DFT results

## Sc6S2OSe6 in Imm2, (001)-plane biaxial strain: -3.6%
HSE06 hybrid DFT results
volume: 31 Å³/atom

## SrRu2O6 in P63/mcm
PBEsol+U results
volume: 14 Å³/atom

## GaCdSbS in R3m
CAM-B3LYP results
volume: 27 Å³/atom

## Sn6AuPd in R-3
r2SCAN meta-GGA results
volume: 25 Å³/atom

## C20H20F6O4PS12 in P-1
r2SCAN+D3(BJ) results
volume: 12 Å³/atom
experiment: volume 12.20 Å³/atom (293 K, diffraction)

## WTiO5 in Amm2, (010)-plane biaxial strain: -3%
r2SCAN meta-GGA results
volume: 12 Å³/atom

## AgPS in Pnma, pressurized to 1 GPa
PET-OMat-S (machine-learned potential) results
volume: 21 Å³/atom

## Sn3TiO8 in Immm, (001)-plane biaxial strain: -2%
r2SCAN meta-GGA results
volume: 11 Å³/atom

## Y2S2Se in C2/m
MACE-MPA-0+D3(BJ) (machine-learned potential) results
volume: 26 Å³/atom

## Ag5Te2Cl in C2/m
HSE06 hybrid DFT results
volume: 27 Å³/atom
experiment: Ag5Te2Cl (P21/c): volume 22.66 Å³/atom (diffraction)

## RuFe2B3 in R32
r2SCAN meta-GGA results
volume: 9 Å³/atom

## VBe12 in I4/mmm
PET-OMat-S (machine-learned potential) results
volume: 8 Å³/atom

## TiSn2O4 in P42/mbc
PET-OMAD-S (machine-learned potential) results
volume: 15 Å³/atom

## CdAu2GeS4 in Pmn21, (100)-plane biaxial strain: +0.8%
DFT (PBEsol) results
volume: 22 Å³/atom

## ScHgCsCl6 in P312
SCAN results
volume: 34 Å³/atom

## Al12NiCo3Ta8 in R-3m, pressurized to 2.5 GPa
DFT (PBEsol) results
volume: 14 Å³/atom

## Fe2Pd3Ni3 in Pm, -0.75% biaxial strain in the (001) plane
DFT (PBEsol) results
volume: 12 Å³/atom

## HgMgSe2 in Cm
r2SCAN meta-GGA results
volume: 28 Å³/atom

## nickeline (nickel arsenide) in P63/mmc, (0001)-plane biaxial strain: +1.5%
DFT-LDA results
volume: 14 Å³/atom
experiment: unstrained NiAs (P63/mmc): volume 14.07 Å³/atom (diffraction)

## In7NAs3Bi3 in R3m
MACE-MPA-0 (machine-learned potential) results
volume: 31 Å³/atom

## Ga3AlGe4O14 in P1
SevenNet-0 (machine-learned potential) results
volume: 12 Å³/atom

## Pb2Co in C2/m
PET-OMat-S (machine-learned potential) results
volume: 23 Å³/atom

## SeOCl2 in Pca21
rev-vdW-DF2 results
volume: 23 Å³/atom

## C6H2Cl2O4 in P21/c
rVV10 results
volume: 12 Å³/atom
experiment: volume 12.31 Å³/atom (100 K, diffraction)

## Pd2Te in P63/mmc
r2SCAN meta-GGA results
volume: 20 Å³/atom

## CO2 in Pbcn
DFT-LDA results
volume: 13 Å³/atom
experiment: CO2 (Pa-3): volume 14.82 Å³/atom (150 K, diffraction)

## ZrTaPd8 in Cmmm
r2SCAN meta-GGA results
volume: 16 Å³/atom

## TlCdZnAgS4 in Ama2
PET-OMat-S+D3(BJ) (machine-learned potential) results
volume: 24 Å³/atom

## Zn3MgSe4 in Cm, ordered Cm structure with 42% unlike-atom pairs
DFT (PBEsol) results
volume: 23 Å³/atom

## CdPb6S7 in I4/mmm
PET-OMAD-S (machine-learned potential) results
volume: 25 Å³/atom

## Al2Cu4Ni in R-3m, under uniaxial strain of +2.4% in the [11-20] direction
EAM (force field) results
volume: 13 Å³/atom

## potassium ytterbium diselenide in P63/mmc
HSE06 hybrid DFT results
volume: 28 Å³/atom
experiment: KYbSe2 (R-3m): volume 27.68 Å³/atom (293 K, diffraction)